DFT results

We ran r2SCAN+rVV10 on the 189Os Mössbauer effect in OsCs$_2$BrCl$_5$ (space group I4mm) and found that its Os quadrupole coupling constant is 26.70 mm/s, its V$_{zz}$(Os) is 37.5 ×10²¹ V/m² and its EFG asymmetry parameter η at the Os site is 0.10.
We ran r2SCAN+rVV10 on Amm2 BaTiO3(100) on F-43m CdSe(100) and found that its minimum interfacial distance is 2.10 Å.
When PaCeN$_2$Te (space group I4mm) is calculated with r2SCAN shifted to the HSE06 gap, the index of refraction n for 589 nm light is 2.02.
When stannous monofluorophosphate (space group P2$_1$/c) is calculated with r2SCAN+rVV10 and r2SCAN, the hole polaron effective mass is 6.0 mₑ.
We ran r2SCAN with spin–orbit coupling on FeV$_2$B$_2$ (space group Immm) and found that its MAE density is 0.090 MJ/m³, its MAE is 0.026 meV per magnetic atom, its magnetocrystalline anisotropy field μ₀H_A is 0.46 T, its magnetic hardness parameter κ is 0.69 and its theoretical limit of the magnetic energy product (BH)_max is 48 kJ/m³.
We ran r2SCAN with HSE06 band edges on Si on Al's site in Al2MoO6 (space group P42/mnm) (in the growth that favours it most) (remark: further charges may be stable) and found that its formation energy (E$_F$ = E$_g$/2) is -0.39 eV.
When Gd$_{\mathrm{Zn}}$ in SnZnAsP (space group I2$_1$2$_1$2$_1$) (in the growth that favours it most) is calculated with r2SCAN with HSE06 band edges, the ΔE$_f$(q = +1) with the Fermi energy at the VBM is 1.52 eV.
We ran r2SCAN+rVV10 on OsLa$_6$NaI$_{12}$ (space group R-3) and found that its V$_{zz}$(La) is 1.68 ×10²¹ V/m² and its EFG asymmetry parameter η at the La site is 0.53.
We ran r2SCAN meta-GGA on GaCuZr$_4$ (space group P4/mcc) and found that its shear elastic modulus is 26.8 GPa, its Young's modulus of elasticity is 74.5 GPa, its Poisson's ratio ν is 0.39, its bulk modulus B is 110 GPa, its universal elastic anisotropy (A$_U$) is 3.4 and its ratio of bulk modulus to shear modulus is 4.12.
We ran r2SCAN+rVV10 shifted to the HSE06 gap on C$_{16}$H$_6$N$_4$O$_4$ (space group P2$_1$) and found that its α$_{direct}$ at λ = 589 nm is 4.7 per μm.
We ran r2SCAN with spin–orbit coupling on hafnium silicon selenide (space group P4/nmm) (remark: The undoped crystal's own electrons and holes change the coefficient by 10 μV/K or more up to 10²¹ per cm³ at 300 K, up to 10²¹ at 600 K and up to 10²¹ at 900 K, and the second set's often at heavier doping and lower temperature too. Those values, of which some even have their sign reversed, hang on the overlap, and on giving electrons and holes the same relaxation time. r2SCAN can close a real gap. HSE06 gives these bands no gap) and found that its undoped thermopower at 300 K with ∇T along a is -2 uV/K.
We ran r2SCAN meta-GGA on a random alloy of Gd0.25Y0.75TaO4 (space group C2/c) and found that its ΔH$_{mix}$ is 0.5 meV/atom and its spin magnetisation per atom is 0.00 μ_B/atom.
We ran r2SCAN with spin–orbit coupling on CrTl$_2$Cl$_5$ (space group P4/mmm) and found that its m$_{orb}$(Cr) for M ∥ c is -0.013 Bohr magnetons and its Cr orbital magnetic moment (spin quantization axis along a) is -0.019 Bohr magnetons.
We ran HSE06 with spin–orbit coupling on p-type transport in Au$_2$CaO$_4$ (space group I4$_1$/a) and found that its peak τ-scaled power factor σS²/τ at 300 K is 11 ×10¹⁰ W/(m K² s), its peak τ-scaled power factor σS²/τ at 600 K is 27 ×10¹⁰ W/(m K² s) and its peak τ-scaled power factor σS²/τ at 900 K is 33 ×10¹⁰ W/(m K² s).
We ran vdW-DF-cx on hcp yttrium (space group P6$_3$/mmc) and found that its orientation-averaged shear modulus G is 26.6 GPa, its orientation-averaged Young's modulus is 66.1 GPa, its aggregate Poisson's ratio is 0.240, its C$_{11}$ is 76.4 GPa and its C$_{12}$ is 24.2 GPa. Measurements on it find a shear modulus of 25.6 GPa (298 K), a Young's modulus of 63.5 GPa (CRC handbook value), a Poisson's ratio of 0.243 (polycrystal, 295 K), a C11 of 77.9 GPa (hcp, single crystal, 300 K) and a C12 of 28.5 GPa (hexagonal, single crystal, 298 K, adiabatic).
When CsCr3S3 (space group P63/m) is calculated with r2SCAN with spin–orbit coupling, the m$_{orb}$(Cr) for M ∥ c is -0.012 Bohr magnetons and the Cr orbital magnetic moment (spin quantization axis along a) is -0.010 Bohr magnetons.
We ran r2SCAN meta-GGA on the 197Au Mössbauer effect in Sn$_4$AuIr (space group P4/mmm) and found that its quadrupole splitting (QS) at the Au site is -0.24 mm/s, its V$_{zz}$(Au) is -2.22 ×10²¹ V/m² and its EFG asymmetry parameter η at the Au site is 0.00.
We ran r2SCAN+rVV10 on the 193Ir Mössbauer effect in iridium(IV) fluoride (space group Cmce) and found that its quadrupole splitting (QS) at the Ir site is 6.45 mm/s, its V$_{zz}$(Ir) is 40.2 ×10²¹ V/m² and its EFG asymmetry parameter η at the Ir site is 0.49.
When the 193Ir Mössbauer effect in IrNi$_3$Co$_3$ (space group P6$_3$/m) is calculated with r2SCAN meta-GGA, the quadrupole splitting (QS) at the Ir site is -0.56 mm/s, the V$_{zz}$(Ir) is -3.61 ×10²¹ V/m² and the EFG asymmetry parameter η at the Ir site is 0.00.
When BiNa$_2$SbO$_4$ (space group C2) is calculated with HSE06 hybrid DFT, the calculated E$_g$ (with SOC) is 1.92 eV and the calculated smallest direct gap including spin–orbit coupling (SOC) is 1.97 eV.
We ran r2SCAN+rVV10 with HSE06 band edges on F-43m CdTe(110) covered by P-62m TaN(10-10) (remark: this method failed a lab check: a barrier's change between two metals on one substrate) and found that its Φ$_{Bn}$ is 0.06 eV and its Φ$_{Bp}$ is 1.23 eV.
When Sn$_4$BaSb$_2$ (space group R-3m) is calculated with r2SCAN+rVV10, the C33 is 31.4 GPa.
We ran r2SCAN shifted to the HSE06 gap on NaFeAs (space group P4/nmm) and found that its n(E ⊥ c) at 589 nm is 4.76 and its real part of the refractive index for E ∥ c at 589 nm is 3.21.
When tetragonal barium metatitanate (space group P4mm) (on the r2SCAN structure) is calculated with evGW0, the calculated minimum vertical gap between the valence and conduction bands is 4.22 eV. When it is measured, the smallest direct gap is 3.05 eV (298 K, optical absorption).